DFT results

crystal & space group & system & experimental value & functional & remark & result \\
\hline
CoSi$_2$ & I4/mcm, No. 140 & - & CoSi2 (Fm-3m): formation enthalpy -0.356 eV/atom (298 K) & DFT-LDA & doubtful: it includes the strain energy of another functional's geometry & heat of formation -0.5 eV per atom \\
Pd$_2$Pt$_2$Co & I4/mmm, No. 139 & - & - & GGA-PBEsol & - & electronic density of states near the Fermi level (within about 0.2 eV) 1.289 states/eV per atom; spin polarisation in the vicinity of the Fermi level -18.81 %; largest atomic spin magnetic moment 1.961 Bohr magnetons \\
spinel Ga$_2$ZnO$_4$ & - & -0.8% uniaxial strain parallel to [001] & - & vdW-DF3-opt1 & - & volume 10 Å^3/atom \\
Nb$_2$WS$_6$ & P$\bar{6}$m2, No. 187 & P = 2 GPa & - & LAK & - & electronic density of states near the Fermi level (within about 0.2 eV) 0.561 states/eV per atom \\
TaSe$_2$ & R$\bar{3}$m, No. 166 & - & TaSe2 (P63/mmc): volume 21.67 Å³/atom (diffraction) & vdW-DF2 & - & volume 26 Å^3/atom \\
AlCd$_2$AgS$_4$ & Aem2, No. 39 & - & - & GGA-PBEsol & - & volume 23 Å^3/atom \\
SnSSe & P2, No. 3 & - & - & DFT-LDA & - & heat of formation -0.3 eV per atom \\
SeO$_2$Cl$_2$ & Fdd2, No. 43 & - & - & rev-vdW-DF2 & - & average electron effective mass 0.69 m_e \\
BiSb$_3$S$_3$Te$_3$ & Imm2, No. 44 & - & - & TM & - & electronic density of states near the Fermi level (within about 0.2 eV) 0.558 states/eV per atom \\
Ta$_2$PdO$_6$ & P$\bar{4}$2$_1$m, No. 113 & - & - & GGA-PBEsol & - & volume 12 Å^3/atom \\
In$_2$Cr$_2$C & P6$_3$/mmc, No. 194 & - & - & TM & - & magnetic moment 0.1 μB/atom \\
TiAg$_2$MgSe$_4$ & I$\bar{4}$, No. 82 & - & - & HSE & - & volume 26 Å^3/atom \\
InPt$_2$ & P6$_3$/mmc, No. 194 & (0001) biaxial strain, ε = -1% & - & MACE-MPA-0 (machine-learned potential) & - & volume 17 Å^3/atom \\
SnCa$_2$O$_4$ & Pbam, No. 55 & (010) biaxial strain, ε = +3% & unstrained SnCa2O4 (Pbam): band gap 5.05 eV & r²SCAN & - & computed minimum direct energy gap 3.205 eV \\
RuO2 & C2/m & - & RuO2 (phase not stated): bulk modulus 270 GPa (isothermal) & GGA-PBEsol & - & bulk elastic modulus 188 GPa \\
NiZr$_3$O & Cmcm, No. 63 & (010) biaxial strain, ε = +2.25% & - & GGA-PBEsol & - & strain energy E$_s$ 13.77 meV/atom; average in-plane normal stress (+ tensile, − compressive) 6.162 GPa \\
MgCd3Se2Te2 & Cmm2 & - & - & r²SCAN & - & computed minimum direct energy gap 1.347 eV \\
WUN$_4$ & P4/mmm, No. 123 & (001) biaxial strain, ε = +1% & - & HSE12 & - & electronic density of states near the Fermi level (within about 0.2 eV) 0.090 states/eV per atom; strain energy E$_s$ 5.149 meV/atom; average in-plane normal stress (+ tensile, − compressive) 7.684 GPa \\
NbMo2Se2Te4 & P3m1 & - & - & r²SCAN+rVV10 & - & heat of formation -0.5 eV per atom \\
AuPd$_4$Mn & P$\bar{1}$, No. 2 & - & - & HSE & - & magnetic moment 0.0 μB/atom \\
Mo$_5$TaTi & Fmm2, No. 42 & - & - & r²SCAN+SOC & - & electronic density of states near the Fermi level (within about 0.2 eV) 0.774 states/eV per atom \\
A-Gd$_2$O$_3$ & - & (10$\bar{1}$0) biaxial strain, ε = +0.5% & - & GGA-PBEsol & - & largest atomic spin magnetic moment 6.778 Bohr magnetons; strain energy E$_s$ 0.217 meV/atom; average in-plane normal stress (+ tensile, − compressive) 0.652 GPa \\
Cu4P3Se4 & P-1 & - & - & GGA-PBEsol & - & average electron effective mass 0.42 m_e \\
CaCu$_3$Te$_4$ & P$\bar{4}$3m, No. 215 & - & - & HSE & - & computed energy band gap 0.0 eV \\